Computed values

AgCuZn2(100) surface (I-4m2), slab thickness = 3.7 Å / DFT-r2SCAN / calculated E_g: 0.00 eV
AlNi5 (Cmmm), point defect Au_Ni (site 2 of 3), 1/30 substitution / DFT-r2SCAN / D(E) averaged from about 0.4 eV below to about 0.4 eV above E_F: 0.827 states/eV per atom / degree of spin polarisation around E_F: -53.61 % / total spin magnetic moment of the cell: 12.77 μ_B / maximum spin magnetic moment on a single atom: 0.535 μ_B
InAl7As8 (Pmm2), neutral As vacancy (site 2 of 6), 32-atom cell / LMBJ / maximum spin magnetic moment on a single atom: 0.048 μ_B
Al2LaMgPt2 (P-3m1), point defect Cd_Mg, 1/6 substitution / vdW-DF-C09 (remark: doubtful: it includes the strain energy of another functional's geometry) / substitution energy: 0.34 eV
Pb4S3Se (P21/m), (010) surface, 6.3 Å film / DFT-HSE06 / calculated lowest direct bandgap: 1.585 eV
ordered Mg0.2Cd0.4Hg0.4S(100) surface (Imm2), slab thickness = 6.2 Å / HSEsol (remark: doubtful: it includes the strain energy of another functional's geometry) / surface energy γ: 0.45 J/m²
ordered Mg0.4Cd0.2Zn0.4Se(100) surface (Imm2), slab thickness = 4.1 Å / N12 / CBM depth below vacuum: 3.13 eV
Nb2VMo (F-43m), Hf substituting for V, 1 in 8 / r²SCAN+SOC / D(E) averaged from about 0.4 eV below to about 0.4 eV above E_F: 1.189 states/eV per atom
AgIn2Sn2 (I4mm), (110) surface, 11.5 Å film / DFT-r2SCAN (remark: doubtful: the cells may differ in a second way, such as a distortion that only some of them made, so their differences needn't come from the stated change) / surface energy γ: 0.36 J/m²
IrN2Sr2 (I4/mmm), point defect Va_N[0], relative to the pure elements, supercell of 25 atoms / DFT-PBEsol / formation energy E_f: 2.76 eV
CuLaNiY (F-43m) / PET-OMat-S (machine-learned potential) / ΔH_f: -0.23 eV/atom
GeSc4Te3 (Cmmm), point defect As_Ge, 1/4 substitution / DFT-PBEsol / D(E) averaged from about 0.4 eV below to about 0.4 eV above E_F: 0.502 states/eV per atom
Ge2Si3C5, sheet / DFT-PBEsol (remark: doubtful) / workfunction: 4.46 eV
Ge3La8Se5 (R-3m) / DFT-PBEsol / a-axis length: 8.636 Å / lattice parameter c: 21.05 Å / D_calc: 6.316 g/cm³ / average nearest-neighbor distance: 3.030 Å / mean nearest-neighbour (NN) distance of lanthanum for a coordination number of 6: 3.049 Å
ordered AlTeCl0.5I0.5 (Cm), point defect Ti_Al (next to 1 Cl), 1/12 substitution / HSE06+D3(BJ) (remark: doubtful: it includes the strain energy of another functional's geometry) / substitution energy: -0.21 eV
ordered Mg0.25Cd0.625Zn0.125S (Cm), point defect Va_S[0] (site 6 of 8), relative to the pure elements, supercell of 32 atoms / PET-OMat-S (machine-learned potential) / formation energy E_f: 3.12 eV
K2LiNaO4Pb (Cm) / DFT-HSE06 / D_calc: 4.601 g/cm³ / average nearest-neighbor distance: 2.183 Å / a-axis length: 13.12 Å / unit-cell parameter b: 3.443 Å / lattice parameter c: 6.581 Å / conventional-cell β: 112.9 deg
AuSn4Sb5 (Fmmm) / PET-OMat-S (machine-learned potential) / volume per atom: 28.3 Å^3/atom
CaMgY2O8 (Cm) / LAK (remark: doubtful: the average over energy may be far from the value at the Fermi level itself, and can even change the other way) / D(E) averaged from about 0.4 eV below to about 0.4 eV above E_F: 0.802 states/eV per atom
AlLa2Si(100) surface (P21/m), slab thickness = 11.7 Å / WC / D(E) averaged from about 0.2 eV below to about 0.2 eV above E_F: 1.215 states/eV per atom
ScSn2Zr3 (P-4m2), point defect Sb_Sn, 1/8 substitution / r²SCAN+SOC / substitution energy: -0.63 eV
Ta2W3Mo3 (Pmm2), neutral O interstitial, 32-atom cell, from the pure elements / DFT-HSE06 (remark: doubtful: it includes the strain energy of another functional's geometry) / formation energy E_f: -0.70 eV
LiS2Sn(10-10) surface (R-3m), slab thickness = 4.3 Å / DFT-HSE06 (remark: doubtful: it includes the strain energy of another functional's geometry) / surface energy γ: 0.15 J/m²
In2TaTi3(110) surface (P4/mmm), slab thickness = 9.3 Å / DFT-r2SCAN / workfunction: 4.50 eV
Cl4KTl(001) surface (I41/a), slab thickness = 7.5 Å / DFT-r2SCAN / CBM depth below vacuum: 4.89 eV
FSeTl3 (P21/m) / DFT-PBEsol / Hill shear modulus: 5.16 GPa / Hill Young's modulus E_H: 14.07 GPa / Voigt-Reuss-Hill Poisson ratio ν_VRH: 0.363 / speed of sound (longitudinal, polycrystalline): 1.656 km/s / polycrystalline transverse sound velocity: 0.769 km/s / Debye characteristic temperature from elastic data: 85.89 K
AgLa2Si3(11-20) surface (P-6m2), slab thickness = 4.2 Å / MACE-MPA-0 (machine-learned potential) / surface energy γ: 0.95 J/m²
Ni2SnSb (Pmmn), (001) surface, 13.5 Å film / DFT-PBEsol / calculated E_g: 0.00 eV
MoV5 (P-3m1), neutral vanadium on the molybdenum site, cell size N_atoms = 36 / MS1 / D(E) averaged from about 0.4 eV below to about 0.4 eV above E_F: 1.446 states/eV per atom
beta-P2Zn (P21/c), point defect Pb_Zn (site 1 of 2), 1/16 substitution / sX-LDA / calculated width of the largest electronic gap close to E_F: 0.447 eV / calculated highest occupied to lowest unoccupied eigenvalue gap: 0.419 eV; vs observed: undoped P2Zn (beta, monoclinic, P21/c): band gap 1.6 eV (exciton optical spectroscopy)
ordered Ba0.5Ca0.5AgZn(11-20) surface (P-3m1), slab thickness = 9.3 Å / GAM / D(E) averaged from about 0.2 eV below to about 0.2 eV above E_F: 0.589 states/eV per atom
AlCuV(100) surface (P4/nmm), slab thickness = 7.6 Å / DFT-HSE06 (remark: doubtful) / workfunction: 3.73 eV